Calculated properties

crystal & symmetry & system & theory & remark & result & measured \\
\hline
CdI$_2$ & - & atomically thin sheet & HSE06@PBE & - & calculated band gap E$_g$ 3.35 eV & - \\
RbNa$_2$Au$_3$BiAs & R3m, rhombohedral & - & SevenNet-0 (machine-learned potential) & doubtful: it relaxed to a cell whose proportions differ from the given one's by over 8% & elastic stiffness coefficient c$_{44}$ 7.48 GPa; Voigt-Reuss-Hill Poisson ratio ν$_{VRH}$ 0.327; isotropic aggregate V$_P$ 1.850 km/s; shear sound speed (polycrystalline) 0.938 km/s; Debye temperature derived from elastic moduli 102.9 K & - \\
Ni$_8$CuAu$_3$ & P$\bar{6}$m2, hexagonal & - & r²SCAN & - & electronic DOS in a window of about ±0.4 eV centered on the Fermi energy 1.161 states/eV per atom; spin polarization near the Fermi level -68.90 %; max. atomic spin moment m$_s$ 0.706 μ_B & - \\
C8H5ClN4 & P-1 & -0.5% biaxial strain in the (001) plane & r2SCAN+D3(BJ) & - & volume 10.9 Å3/atom & unstrained C8H5ClN4 (P-1): volume = 11.48 Å³/atom (187 K, diffraction) \\
Co$_4$AgPd & P4/mmm, tetragonal & - & EAM (force field) & - & volume 12.9 Å3/atom & - \\
CuAuAgIn & Pmm2, orthorhombic & - & r²SCAN & doubtful & index of refraction at 589 nm 0.937 & - \\
Ta2PdS6 & C2/m & +2% biaxial strain in the (100) plane & r2SCAN+D3(BJ) & - & volume 19.9 Å3/atom & unstrained Ta2PdS6 (C2/m): volume = 19.25 Å³/atom (diffraction) \\
Ag3NbS3Te & R3m & - & PET-MAD-S 1.6 (machine-learned potential) & - & incompressibility 19 GPa & - \\
Nb$_4$GaC$_3$ & P6$_3$/mmc, hexagonal & biaxially strained by +0.8% in the (0001) plane & PBEsol & - & electronic DOS in a window of about ±0.4 eV centered on the Fermi energy 0.306 states/eV per atom; ΔE vs. the undeformed cell 2.119 meV per atom; average of the two in-plane principal stresses (tension taken as positive) 3.645 GPa & - \\
Si$_2$C$_3$ & C2/m, monoclinic & -1% [100] uniaxial strain & Tersoff (force field) & doubtful: it relaxed to a cell whose proportions differ from the given one's by over 8% & volume 9.6 Å3/atom & - \\
InAl5As3P3 & P3m1 & -0.75% uniaxial strain along [11-20] & PBEsol & - & volume 22.4 Å3/atom & - \\
TiPd$_2$O$_6$ & P$\bar{3}$1m, trigonal & - & mBEEF & - & E$_f$ -1.44 eV/atom & - \\
AgCo$_3$CuAl$_3$ & P4mm, tetragonal & - & HSE06 & doubtful: it includes the strain energy of another functional's geometry & E$_f$ -0.15 eV/atom & - \\
P & R$\bar{3}$m, rhombohedral & external pressure of 4 GPa & HSE06+D3 & - & calculated minimum vertical band gap 2.389 eV; hole effective mass m$_h$* harmonically averaged over directions 0.761 mₑ & P (black phosphorus, Cmce) at ambient pressure: band gap = 0.3 eV (direct); P (black, Cmce) at ambient pressure: hole mass = 0.26 m_e \\
Tl$_2$PBi & I$\bar{4}$2d, tetragonal & shear strain of +3% between the [001] and [110] directions & PBEsol & - & electronic DOS in a window of about ±0.2 eV centered on the Fermi energy 0.142 states/eV per atom; ΔE vs. the undeformed cell 1.886 meV per atom; shear stress 0.575 GPa & - \\
SrAg$_4$Zn & P$\bar{6}$m2, hexagonal & +3% biaxial strain parallel to (0001), zero out-of-plane strain & HISS & - & electronic DOS in a window of about ±0.2 eV centered on the Fermi energy 0.391 states/eV per atom; ΔE vs. the undeformed cell 13.73 meV per atom; average of the two in-plane principal stresses (tension taken as positive) 2.992 GPa & - \\
NaInAsH & P6$_3$mc, hexagonal & - & r²SCAN & - & volume 21.2 Å3/atom & - \\
AlB$_4$Sb$_3$P$_2$ & Fmm2, orthorhombic & - & MACE-MPA-0 (machine-learned potential) & doubtful: it includes the strain energy of another functional's geometry & E$_f$ 0.57 eV/atom & - \\
Hf$_2$CrN & P6$_3$/mmc, hexagonal & - & r²SCAN & not the ground state; doubtful & E$_f$ -0.77 eV/atom & - \\
TaRhCoPt & Pmmm & -0.5% uniaxial strain along [001] & PBEsol & - & atomic orbital magnetic moment (most magnetic element) 0.000 μ_B; ΔE vs. the undeformed cell 0.332 meV per atom; σ$_{uniaxial}$ (tensile > 0) -1.478 GPa & - \\
Ti2MoAl & P4/mmm & - & WC & - & softest optical mode frequency at q = 0 (negative if unstable) 176.4 cm⁻¹ & - \\
Co$_2$Pt & P$\bar{3}$m1, trigonal & biaxially strained by -1% in the (0001) plane & r2SCAN-L & doubtful & ΔE vs. the undeformed cell 3.993 meV per atom & - \\
AuCu$_2$GaS$_4$ & P1, triclinic & - & r²SCAN & - & crystal density 5.676 g/cm3; mean nearest-neighbor separation 2.286 Å; lattice parameter a 6.517 Å; cell parameter along the b axis 6.556 Å; cell parameter along the c axis 7.572 Å & - \\
GaB4AsSb4 & Cm & -3.6% biaxial strain in the (001) plane, other dimensions held & r²SCAN & - & electronic DOS in a window of about ±0.2 eV centered on the Fermi energy 0.057 states/eV per atom; ΔE vs. the undeformed cell 38.97 meV per atom; average of the two in-plane principal stresses (tension taken as positive) -9.599 GPa & - \\
LaGa$_2$Si$_2$ & P$\bar{3}$m1, trigonal & with the lattice vectors of LaAl$_2$Si$_2$ & r²SCAN & - & mean nearest-neighbor separation 2.622 Å; ⟨d$_{NN}$⟩ (Ga site, 4-fold coordination) 2.506 Å & - \\
VO2 & Fm-3m & - & r²SCAN & - & net magnetic moment μ 0.33 μB/atom & - \\
C$_4$H$_9$NO$_4$S & Pc, monoclinic & - & HSE06+D3 & - & lattice parameter a 6.977 Å; cell parameter along the b axis 4.806 Å; cell parameter along the c axis 12.14 Å; crystal density 1.537 g/cm3; mean nearest-neighbor separation 1.144 Å; β (conventional cell) 117.5 ° & - \\
MnFe$_3$Pd$_3$Ni & Pmm2, orthorhombic & biaxially strained by +2.4% in the (001) plane & PBEsol & - & spin polarization near the Fermi level -54.75 %; max. atomic spin moment m$_s$ 3.467 μ_B; ΔE vs. the undeformed cell 16.54 meV per atom; average of the two in-plane principal stresses (tension taken as positive) 8.236 GPa & - \\
Hf2Co & I4/mcm & - & PBEsol+DMFT & - & highest long-lived on-site d-electron moment in the paramagnetic (PM) phase 0.141 μ_B; maximum instantaneous local moment of a d shell 1.432 μ_B; quasiparticle mass enhancement 1/Z 1.118 & - \\
InBi$_4$Se$_7$ & P$\bar{3}$m1, trigonal & biaxially strained by -1% in the (0001) plane & HSE06+D3(BJ) & - & calculated band gap E$_g$ 0.00 eV & - \\
BeHg$_2$SSe$_2$ & Cmc2$_1$, orthorhombic & - & PBEsol & - & incompressibility 63 GPa & - \\
Bi$_3$NbO$_7$ & C222$_1$, orthorhombic & +2.4% biaxial strain parallel to (010), zero out-of-plane strain & r²SCAN & - & conduction-band effective mass 0.63 mₑ & - \\